HISS predicts that hexagonal NiRu$_3$Mo$_2$ [P-6m2, hexagonal] (+2.25% shear strain between [11-20] and [1-100]) has a net magnetic moment μ of 0.15 μ_B/atom.
rVV10 gives trigonal Re$_2$TaS$_5$Se [P3m1, trigonal] a net magnetic moment μ of 0.07 μ_B/atom.
AM05 gives full-Heusler AlCo$_2$Mn (+1.2% biaxial strain in the (111) plane) a net magnetic moment μ of 1.01 μ_B/atom. In the lab, unstrained AlCo2Mn (Fm-3m) shows a saturation moment per atom of 1.002 μB (polycrystal, 4.2 K, magnetisation at 70 kOe).
DFT (r2SCAN) predicts that MnCoTe [F-43m] (+1.5% uniaxial strain along [111]) has a net magnetic moment μ of 1.33 μ_B/atom.
DFT (PBEsol) predicts that tetragonal CoRhCaP$_2$ [I-4m2, tetragonal] (+4.5% shear strain between [110] and [001]) has a net magnetic moment μ of 0.11 μ_B/atom.
rSCAN gives cubic VO$_2$ (vanadium dioxide) [Fm-3m, cubic] a net magnetic moment μ of 0.33 μ_B/atom.
hybrid DFT (HSE06) predicts that CoNi3Mn4 [Im-3m] has a net magnetic moment μ of 2.39 μ_B/atom.
DFT (PBEsol) predicts that orthorhombic Pd$_7$NiFe [Fmm2, orthorhombic] has a net magnetic moment μ of 0.69 μ_B/atom.
PBEsol+SOC predicts that tetragonal AlInMn$_2$ [P4/mmm, tetragonal] has a net magnetic moment μ of 1.20 μ_B/atom.
DFT (PBEsol) gives orthorhombic NiCoFe$_3$ [Cmcm, orthorhombic] a net magnetic moment μ of 1.94 μ_B/atom.
AM05 predicts that cubic Mn$_4$ZrHf [F-43m, cubic] (+0.5% uniaxial strain along [110]) has a net magnetic moment μ of 0.46 μ_B/atom.
DFT (PBEsol) predicts that tetragonal NiFe$_2$Mn$_2$ [I4mm, tetragonal] (+1% uniaxial strain along [001]) (remark: doubtful) has a net magnetic moment μ of 0.85 μ_B/atom.
LDA+U predicts that GdAlO3 [R-3c] has a net magnetic moment μ of 1.40 μ_B/atom.
DFT-LDA gives cubic Cr$_2$WNb [Fm-3m, cubic] (on the lattice of VWCr2) a net magnetic moment μ of 0.00 μ_B/atom.
DFT (r2SCAN) predicts that L12 Pd$_3$Cr [Pm-3m, cubic] (-1.5% uniaxial strain along [001]) has a net magnetic moment μ of 0.00 μ_B/atom.
PBEsol+SOC gives Ta2MnFeRu4 [I4/mmm] a net magnetic moment μ of 0.99 μ_B/atom.
DFT (r2SCAN) gives monoclinic NiCuGe$_3$O$_8$ [Cm, monoclinic] (-2.25% biaxial strain in the (100) plane, other dimensions held) (remark: doubtful: two programs disagree under PBEsol) a net magnetic moment μ of 0.23 μ_B/atom.
PBEsol+U+SOC gives GdPd2In [Fm-3m] (+2% biaxial strain in the (001) plane, other dimensions held) a net magnetic moment μ of 1.80 μ_B/atom.
hybrid DFT (HSE06) predicts that cubic InTi$_3$O [Pm-3m, cubic] has a net magnetic moment μ of 0.72 μ_B/atom.
hybrid DFT (HSE06) gives CdMn4Se4Te [Cm] (remark: not the ground state) a net magnetic moment μ of 2.00 μ_B/atom.
PBEsol+SOC gives monoclinic SnAg$_4$Co [C2/m, monoclinic] a net magnetic moment μ of 0.25 μ_B/atom.
DFT (r2SCAN) predicts that cubic Cr$_3$Si (trichromium silicide) [Fm-3m, cubic] (-1.6% uniaxial strain along [001]) (remark: doubtful) has a net magnetic moment μ of 0.50 μ_B/atom.
HSEsol gives trigonal Co$_2$MgSrSi$_2$ [P-3m1, trigonal] a net magnetic moment μ of 0.54 μ_B/atom.
DFT (r2SCAN) gives monoclinic CdMnSr$_2$O$_2$Se$_2$ [Cm, monoclinic] (on the lattice of Sr2MnZnO2Se2) a net magnetic moment μ of 0.00 μ_B/atom.
DFT-LDA predicts that YIrCoO6 [P312] (remark: not the ground state) has a net magnetic moment μ of 0.28 μ_B/atom.
r2SCAN+D3(BJ) gives 1T-vanadium diselenide [P-3m1, trigonal] a net magnetic moment μ of 0.35 μ_B/atom.
r2SCAN+SOC predicts that Er2CuAu [Fm-3m] has a net magnetic moment μ of 1.38 μ_B/atom.
r2SCAN+SOC gives tetragonal VW$_2$Al$_3$ [P4/mmm, tetragonal] (on the lattice of Ta3W2V) a net magnetic moment μ of 0.56 μ_B/atom.
DFT (r2SCAN) predicts that tetragonal VPb$_2$O$_4$ [I4/mmm, tetragonal] has a net magnetic moment μ of 0.14 μ_B/atom.
SCAN+rVV10 predicts that Sn2MoSiO6 [R3] has a net magnetic moment μ of 0.20 μ_B/atom.
DFT (r2SCAN) predicts that tetragonal MoZrSi$_6$ [P4/mmm, tetragonal] has a net magnetic moment μ of 0.06 μ_B/atom.
WC predicts that tetragonal TiScS [P4/nmm, tetragonal] has a net magnetic moment μ of 0.16 μ_B/atom.